1. rhombohedral Ti2VTa2C5 [R-3m], -1.5% isotropic strain within the (0001) plane: PET-MAD-S 1.6 (machine-learned potential) mean atomic volume 10.1 A^3/atom
2. monoclinic AgCu2CrO4 [C2/c]: PBE+U mean atomic volume 12.9 A^3/atom
3. β-SrSi2 [I4_1/amd], -3% isotropic strain within the (110) plane: PBE mean atomic volume 22.0 A^3/atom; vs observed: unstrained SrSi2 (I41/amd): volume = 22.63 Å³/atom (diffraction)
4. Zr4WSi5 [R-3m], at 2 GPa: MACE-MPA-0 (machine-learned potential) mean atomic volume 18.4 A^3/atom